1. Ge4SSe2Te [Pm]: rev-vdW-DF2 V/N 24.1 Å³ per atom
2. thallium chloride [Cmcm]: GW (G0W0 from PBE) computed Eg^dir 3.660 eV; vs experiment: TlCl (CsCl structure, Pm-3m): smallest direct gap 3.41 eV (4.2 K, X6+ to X6-)
3. Rb3Au3Sb2 [R-3m], -2.25% [0001] uniaxial strain: RPBE mh* (harmonic average over directions) 0.502 m_0
4. ZrNbO4 [P21/m]: SevenNet-l3i5 (machine-learned potential) lowest zone-center optical phonon frequency (negative if imaginary) 84.91 cm-1
5. Sc3CoB2C2 [Imm2], under biaxial strain of +0.5% in the (010) plane: GGA-PBEsol DOS within ~0.2 eV of EF 0.645 states/eV per atom, energy difference ΔE with respect to the unstrained lattice 0.404 meV per atom, average of the two in-plane principal stresses (tension taken as positive) 1.165 GPa
6. fcc thorium, initial structure: fcc: r2SCAN+rVV10 V/N 32.0 Å³ per atom; vs experiment: volume 32.86 Å³/atom (diffraction)
7. MnPd2 [Pnma], under biaxial strain of +2% in the (001) plane: GGA-PBEsol longest Mn–neighbour distance in the first coordination sphere 2.913 Å, strain perpendicular to the (001) plane -1.401 %
8. ReMoS4, sheet: GGA-PBE WF 4.30 eV
9. VMoSi4 [C2/m]: r²SCAN ΔEf -0.42 eV/atom
10. Ta3Al3C5 [P63/mmc]: GGA-PBEsol DOS within ~0.4 eV of EF 0.259 states/eV per atom
11. PbAl2ZrO6 [P4/mmm]: GGA-PBEsol ΔEf -2.60 eV/atom
12. MnFePd3Co3 [P2/m]: LDA DOS within ~0.2 eV of EF 1.091 states/eV per atom, electron spin polarization in an energy window around EF -35.88 %, maximum site-projected spin moment 3.168 Bohr magnetons
13. SnGePb14 [Amm2]: GGA-PBE computed bandgap 0.00 eV
14. wurtzite AlN [P63mc], +3.6% uniaxial strain along [11-20], other dimensions held: GGA-PBE lowest zone-center optical phonon frequency (negative if imaginary) 237.2 cm-1, mean high-frequency relative permittivity 4.626, long-wavelength index of refraction (isotropic average) 2.151; vs experiment: unstrained AlN (P63mc): electronic permittivity 4.6, refractive index 2.2
15. W3Ni [Pm-3m]: GGA-PBEsol elastic stiffness constant C44 162.7 GPa, ν_VRH 0.362, polycrystalline P-wave velocity 4.869 km/s, polycrystalline shear wave velocity 2.267 km/s, θD from elastic constants 312.2 K
16. Sr3Mn8B6 [Fmmm]: GGA-PBE V/N 13.2 Å³ per atom
17. LaBiFe2O6 [R32], under biaxial strain of -2.4% in the (0001) plane: GGA-PBEsol strain perpendicular to the (0001) plane 2.157 %
18. Li4Cl3Br [C2/m], under biaxial strain of +2.4% in the (010) plane: GGA-PBE (remark: doubtful) mh* (harmonic average over directions) 0.993 m_0
19. CaNi4C [P6/mmm]: GGA-PBE cell length a 5.043 Å, unit-cell parameter c 6.679 Å
20. In3Ga2AlAs6 [P3m1]: PET-OMat-S+D3(BJ) (machine-learned potential) elastic stiffness constant C44 24.51 GPa, ν_VRH 0.291, empirical-model Hv 4.386 GPa, polycrystalline P-wave velocity 4.362 km/s, polycrystalline shear wave velocity 2.370 km/s, θD from elastic constants 266.7 K
21. ScAlN2 [P-3m1]: PET-OMAD-S (machine-learned potential) V/N 9.7 Å³ per atom
22. Fe2PtNi [P2/m]: r²SCAN DOS within ~0.2 eV of EF 0.854 states/eV per atom, ⟨vF⟩ 3.362 10⁵ m/s, electron spin polarization in an energy window around EF -64.02 %, maximum site-projected spin moment 3.042 Bohr magnetons
23. Sn4SiGeN8 [Pm]: GGA-PBE V/N 15.2 Å³ per atom
24. Cu2InAlO4 [C2/m], under biaxial strain of -1% in the (001) plane: SevenNet-0 (machine-learned potential) lowest zone-center optical phonon frequency (negative if imaginary) 97.83 cm-1
25. CoNi3Ge2Si2 [Pm], under biaxial strain of -1.2% in the (001) plane: GGA-PBEsol cell length a 5.224 Å, lattice constant b 3.221 Å, unit-cell parameter c 5.801 Å, density 7.425 g cm⁻³, average distance from each atom to its closest neighbor 2.280 Å, minimum first-shell distance around Ge 2.300 Å
26. PtNi3SiGe3 [Pm]: SevenNet-0 (machine-learned potential) (remark: without LO-TO splitting) highest optical phonon frequency at Γ 301 cm-1
27. magnesium orthosilicate [Pbam]: SevenNet-0+D3(BJ) (machine-learned potential) relative energy E_rel (reference: Pnma structure) 129.4 meV per atom
28. GaScN2 [P-6m2]: MACE-MPA-0 (machine-learned potential) V/N 12.4 Å³ per atom
29. BeTeO4 [I-4]: MACE-MPA-0 (machine-learned potential) elastic stiffness constant C44 28.44 GPa, ν_VRH 0.209, polycrystalline P-wave velocity 3.771 km/s, polycrystalline shear wave velocity 2.288 km/s, θD from elastic constants 306.6 K
30. GaAlBN3 [Cmcm]: PBE0@PBE computed bandgap 4.28 eV
31. wurtzite zinc oxide [P63mc]: GLLB-SC CBM effective mass 0.24 m_0; vs experiment: electron mass 0.28 m_e (wurtzite, isotropic)
32. CaAgZn [C2/m], +1.5% biaxial strain in the (001) plane: WC DOS within ~0.2 eV of EF 0.549 states/eV per atom, energy difference ΔE with respect to the unstrained lattice 3.539 meV per atom, average of the two in-plane principal stresses (tension taken as positive) 1.693 GPa